Computed values

Si2Te3 (space group C2/m) by HSE => ΔE_f -0.12 eV/atom [observed: Si2Te3 (P-31c): formation enthalpy = -18.6 kcal/mol (298 K)]
Sn₃GeS₄ (space group No. 146) by HSEsol => net spin moment 0.00 μB per atom
Mg₃CdO₄ (space group No. 31) by Meep, on r²SCAN with the gap of HSE06 => polarization extinction ratio (PER) of the wire grid at 248 nm 4.8 dB, pass-axis transmittance of the wire grid at 248 nm 77 %
HfTi₅GaBiH₂ (113) surface (space group No. 123) by GGA-PBEsol => surface energy γ 1.61 J/m²
NdNiGe2 (space group Cmcm) by r²SCAN, from the Fermi surface => mean plasma frequency 4.38 eV
Hf₃TaAl₂C₂ (space group No. 156) by r²SCAN => bulk modulus 159 GPa
SrLaNbVO₆ (space group No. 4) by r²SCAN => largest atomic magnetic moment 1.60 μ_B, magnetisation μ_0M 0.00 T, Fermi-level spin polarization magnitude 0.00 %, magnetic energy difference ΔE = E_other − E_FM (lowest-energy other order) -81 meV per magnetic atom
CrMoO₆ (space group No. 14) by r²SCAN => volume 15.1 Å³ per atom
Sc₄As₃Se (space group No. 65) by phonons alone in r²SCAN, at 300 K => electron MFP at 300 K (r²SCAN, incl. SOC correction if any) 14.3 nm, resistivity due to electron-phonon scattering at 300 K 16.48 micro-ohm cm
AgHg₄Br₅ (space group No. 44) by r²SCANh => high-frequency relative permittivity 5.69, minimum optical phonon frequency at q = 0 17 cm⁻¹, frequency of the highest optical mode at the Γ point (LO–TO splitting included) 205 cm⁻¹
Li2BaBiF6 (space group Fm-3m) by r²SCAN => bulk modulus 86 GPa
ZrBe₂ (space group No. 191) by r²SCAN => net spin moment 0.00 μB per atom
KScS₂ (space group No. 166), temperature: 300, grain: 20 by r²SCAN+rVV10 => lattice thermal conductivity κ_L in the c direction at 300 K from the phonon BTE with the r2SCAN functional 4.82 W/(m·K)
YbZrSb (001) surface (space group No. 129) by r²SCAN => surface energy γ 0.57 J/m²
Sr₃AlO₄Cl (space group No. 130), spin polarization neglected by r²SCAN => volume 16.7 Å³ per atom
MnFeB (space group No. 12) by r²SCAN => largest atomic magnetic moment 2.55 μ_B, magnetisation μ_0M 0.00 T, Fermi-level spin polarization magnitude 0.00 %, magnetic energy difference ΔE = E_other − E_FM (lowest-energy other order) -5 meV per magnetic atom
WRe₂C₂ (20-23) surface (space group No. 194) by r²SCAN => surface energy γ 3.82 J/m²
Be₉Si₃N₁₀ (space group No. 6) by r²SCAN+rVV10 => volume 7.6 Å³ per atom
TmAcSc2O6 (space group Pmc21) by DD-RSH-CAM (remark: 4f levels left out) => computed DD-RSH-CAM direct–fundamental gap difference E_g,dir − E_g 0.07 eV
CsAu (space group No. 225) by r²SCAN+rVV10 => modulus of rigidity 4 GPa, Young's modulus of elasticity 11 GPa
hexagonal BN (0001) surface by r²SCAN+rVV10 => valence band maximum below the vacuum level 6.09 eV
CsKSb₂S₄ (space group No. 5) by HSE => computed direct band gap 2.51 eV
Fe4AlSi3 (space group P4/mmm) by r²SCAN => computed energy gap 0.00 eV
Co3Ru (space group P-6m2) by Meep, on r²SCAN => photomask dense-line image contrast 93.3 %, best focus (BF) difference between two pitches on the photomask 11.9 nm
Sr2Al2TiGeO6(BO3)2 (space group P-3) by r²SCAN => bulk modulus 120 GPa
Tl₂NiMnO₆ (space group No. 73) by r²SCAN+U => m*_DOS,e 1.40 mₑ, hole density-of-states effective mass 2.25 mₑ, minimum energy separation to the next conduction band for states near the CBM 0.00 eV, effective electron mass m_n* in the direction of lowest mass 0.71 mₑ, effective electron mass m_n* in the direction of largest mass 2.02 mₑ, magnitude of the exchange splitting of the conduction band edge 0.00 eV
Ba₄Al₄Ge₃Si (space group No. 187) by r²SCAN+rVV10 => net spin moment 0.00 μB per atom
ZnGeAs₂ (space group No. 112) by r²SCAN (remark: without scattering by electrons) => lattice thermal conductivity κ_a at 300 K from r2SCAN BTE calculations 19.43 W/(m·K), κ_lat,b (300 K, BTE, r2SCAN) 19.43 W/(m·K), lattice thermal conductivity κ_L in the c direction at 300 K from the phonon BTE with the r2SCAN functional 20.30 W/(m·K), mean κ_lat at 300 K with no phonon–isotope scattering (r2SCAN phonon BTE) 20.40 W/(m·K), maximum directional lattice thermal conductivity at 300 K from the Boltzmann transport equation with r2SCAN 20.30 W/(m·K) [observed: ZnGeAs2 (I-42d): thermal conductivity = 0.11 W/(cm K) (300 K), thermal conductivity = 11 W/(m K) (300 K)]
ThAu₂Sn (11-20) surface (space group No. 194) by r²SCAN => surface energy γ 1.14 J/m²
HgZnS₂ (space group No. 160), bands: hse06, direction: fastest, kelvin: 300, field: 100, length: 50 by ensemble Monte Carlo (on r²SCAN's valleys corrected by HSE06) => peak electron drift velocity 1.99 10⁷ cm/s, electric field to reach 90% of the maximum electron drift velocity 34 kV/cm, electric field at peak electron drift velocity 44 kV/cm, (v_peak − v_d(2E_peak))/v_peak for electrons 33 %, electron v_d (100 kV/cm) 1.23 10⁷ cm/s, ensemble-averaged electron energy at a field strength of 100 kV/cm 1.146 eV
Mg₄Cu₄InSn₃ (space group No. 215) by r²SCAN, for the best-conducting or the mean polarisation => lowest plasmon energy (best-conducting or mean polarization) 2.17 eV
Sn₄SiTe₅ (space group No. 1) by r²SCAN+rVV10 => bulk modulus 34 GPa